Calculated properties

Experimentally, HfN (Fm-3m) has a volume of 11.53 Å³/atom (diffraction). We ran BLYP on rock-salt HfN (Fm-3m) and found that its volume is 12.2 A^3/atom.